Calculated properties

We ran r2SCAN+rVV10 on Li3Au2I5 (space group C2221) and found that its net magnetization is 0.0 μ_B/atom. When Chevrel phase LiMo6S8 is calculated with r²SCAN, the net magnetization is 0.0 μ_B/atom. When TiNF (space group P4/nmm) is calculated with r2SCAN+rVV10 (remark: without LO-TO splitting), the top zone-centre optical mode is 686 cm-1. When Zr2PTe (space group P63/mmc) (nonmagnetic calculation) is calculated with r²SCAN, the ρ_calc is 6.40 g/cm3, the crystal binding energy relative to isolated atoms is 5.34 eV per atom and the D(EF) is 1.06 per eV per atom. We ran r2SCAN+rVV10 on NaCl-type AgI and found that its ρ_calc is 6.97 g/cm3 and its crystal binding energy relative to isolated atoms is 2.57 eV per atom. In the lab, AgI (phase not stated) shows a cohesive energy of 108.5 kcal/mol (298 K). In the lab, AgI (α (hexagonal), P63mc) shows a density of 5.683 g/cm³ (303 K). We ran r²SCAN on Na3Pt2B (space group P4/mbm) and found that its theoretical bandgap is 0.0 eV. When NiAs-type BaO is calculated with r²SCAN, the largest principal effective mass of holes is 1.80 mₑ, the splitting between the top two valence bands at the VBM is 0.92 eV, the smallest vertical gap to the next band up among states near the conduction band edge is 2.28 eV and the minimum splitting between the top two valence bands near the VBM is 0.00 eV. We ran r2SCAN+rVV10 on Ga6Al (space group R-3m) and found that its heat of formation is 0.1 eV per atom. We ran r2SCAN+rVV10 on RbCl3 (space group Pnma) and found that its ρ_calc is 2.75 g/cm3, its energy relative to the most stable decomposition products is -39 meV per atom and its crystal binding energy relative to isolated atoms is 2.49 eV per atom. We ran HSE on Cs3Ca2I7 (space group I4/mmm) and found that its theoretical Eg^dir is 4.98 eV and its theoretical band gap with SOC is 4.54 eV. We ran r²SCAN on CsKTa2S6 (space group R3m) and found that its ρ_calc is 4.98 g/cm3 and its crystal binding energy relative to isolated atoms is 4.71 eV per atom. We ran HSE on Tl2Cu2TiSe4 (space group P42/mcm) and found that its theoretical Eg^dir is 1.91 eV. When MgAl2B4 (space group Immm) is calculated with GGA-PBEsol, the atomic volume is 10 Å³ per atom. When Ba2ZnS3 (space group Pnma) is calculated with r²SCAN, the atomic volume is 27 Å³ per atom. When it is measured, the volume is 26.74 Å³/atom (diffraction). When NiGaGe (space group F-43m) (wavelength: 300, thickness: 10) is calculated with GGA-PBEsol, the b* value is -8, the chroma C* is 11, the solar absorptance of a flat surface is 34 %, the visible light transmittance of a film 10 nm thick is 14 %, the width of the hyperbolic energy window is 0.00 eV and the reflectance difference between polarizations at 300 nm is 0 points. When Nb6AuCd (space group Pm-3) is calculated with r²SCAN, the atomic volume is 18 Å³ per atom. When Pt3Al5Si (space group Imm2) is calculated with r²SCAN, the atomic volume is 17 Å³ per atom. We ran r²SCAN on L12 Mg3In (space group Pm-3m) and found that its solar absorptance of a flat surface is 16 %, its −ε1/ε2 at 532 nm is 1.44, its R(532 nm) is 79 %, its visible light transmittance of a film 10 nm thick is 19 % and its reflectance difference between polarizations at 532 nm is 0 points. When Cs2GeF6 (space group P-3m1) is calculated with r²SCAN, the high-frequency dielectric constant is 2.18, the lowest optical phonon frequency at Γ is 56 cm-1 and the wavenumber of the highest vibrational mode at the Brillouin zone center with TO–LO splitting is 622 cm-1. We ran GGA-PBE on Ba2Zn3Se (space group R-3m) and found that its ρ_calc is 4.80 g/cm3, its energy relative to the most stable decomposition products is 105 meV per atom, its crystal binding energy relative to isolated atoms is 2.35 eV per atom and its D(EF) is 0.34 per eV per atom. When Rb8CdBr10F40 (space group I422) is calculated with r2SCAN+rVV10, the atomic volume is 18 Å³ per atom. When CsCdScSe3 (space group Cmcm) is calculated with r²SCAN, the theoretical Kane energy EP of the lowest direct interband transition is 0.46 eV. When CuCd2AlTe4 (space group I-42m) is calculated with HSE, the theoretical bandgap is 1.8 eV. When Sn4SeBr6 (space group Cm) is calculated with r2SCAN+rVV10, the net magnetization is 0.0 μ_B/atom. When SrThAs2 (space group R-3m) is calculated with HSE, the net magnetization is 0.0 μ_B/atom. When RhCuBe2 (space group Fm-3m) is calculated with r²SCAN, the phonon-limited resistivity at 300 K along the most conductive direction (r2SCAN) is 7.52 μΩ cm, the resistivity anisotropy ρ_max/ρ_min (r2SCAN) is 1, the Ziman resistivity ρe-ph at T = 77 K (r²SCAN) is 0.89 μΩ cm, the phonon-limited temperature coefficient of resistivity α (300 K) is 0.41 % per K, the Drude momentum relaxation time at T = 300 K calculated with r²SCAN is 11.8 fs and the unscreened plasma frequency ωp from the r²SCAN functional is 7.42 eV. We ran r2SCAN+U on InCrO3 (space group R3c) and found that its ρ_calc is 6.48 g/cm3 and its energy relative to the most stable decomposition products is 43 meV per atom. We ran optB86b-vdW on LiO2 (space group I4/mmm) and found that its atomic volume is 10 Å³ per atom. Experiment gives LiO2 (Fm-3m) a volume of 8.59 Å³/atom (diffraction). We ran HSE on NaMgSb (space group F-43m) and found that its theoretical bandgap is 1.5 eV. When SrCaPb (space group Pnma) is calculated with r2SCAN+rVV10, the electron density-of-states effective mass is 0.42 mₑ, the electron effective mass in the lightest direction is 0.11 mₑ, the effective electron mass mn* in the direction of largest mass is 0.84 mₑ, the energy of the next band above the CBM at the same k-point, relative to the CBM is 0.36 eV, the hole DOS mass is 0.89 mₑ and the hole effective mass in the lightest direction is 0.16 mₑ. When CsAu3S2 (space group P-3m1) is calculated with DD-r2SCANH with spin-orbit coupling, the theoretical bandgap is 2.9 eV. When BiTaO4 (space group P2/c) is calculated with r²SCAN, the largest principal effective mass of holes is 2.41 mₑ, the splitting between the top two valence bands at the VBM is 0.98 eV, the smallest vertical gap to the next band up among states near the conduction band edge is 0.34 eV and the minimum splitting between the top two valence bands near the VBM is 0.73 eV.